compound	symmetry	system	theory	calculated E_gap [eV]	lab value
magnesium cadmium selenide MgCd2Se3	Cmc21, No. 36	+2% (001) biaxial strain, out-of-plane dimension fixed	HSE06 hybrid DFT	2.07	-
magnesium molybdenum nitride MgMoN2	P63/mmc, No. 194	-	HSE12	1.42	-
lanthanum nickel copper silicide LaNiCuSi	P63mc, No. 186	-	HSE06 hybrid DFT	0.00	-
Ta-Co compound TaCo	Pm-3m, No. 221	in the unit cell of VCo	HSE06 hybrid DFT	0.00	-
rhombohedral S	R-3	at 0.5 GPa	HSE06+D3	3.31	S (Fddd) at ambient pressure: band gap 2.6 eV (300 K)
CsZn4P2As	P4/mmm	-	B3LYP	1.25	-
Ag-Sn compound Ag5Sn	P-62m, No. 189	+2% (0001) biaxial strain, out-of-plane dimension fixed	optB86b-vdW	0.00	-
cesium tetrafluoroaurate	Immm, No. 71	-	DSH+SOC	7.84	-
ordered Ga0.25Al0.75N	P-4m2, No. 115	-	GGA-PBEsol	3.14	Ga0.25Al0.75N (alloy, wurtzite, P63mc): band gap 5.25 eV (film, 300 K, deep-UV photoluminescence)
ordered In0.5Al0.5P0.5As0.5	Pmm2, No. 25	-	PBEsol+D3(BJ)	0.81	-
ordered Hf0.25Zr0.75GeSb	I4mm, No. 107	-	GGA-PBEsol	0.00	-
barium magnesium arsenide Ba3Mg2As4	C2/m, No. 12	-	DFT-LDA	0.00	-
ordered WSe1.5Te0.5	P3m1, No. 156	-	HLE16	0.82	-
ordered Al0.75Ga0.25O	P1, No. 1	-2.4% [001] uniaxial strain	evGW@r2SCAN	4.90	-
magnesium ruthenium cobalt silicide MgRuCoSi	F-43m, No. 216	-	HSE06 hybrid DFT	0.00	-
Rh4Sn3Pb5	P-43m	-	HSEsol+SOC	0.00	-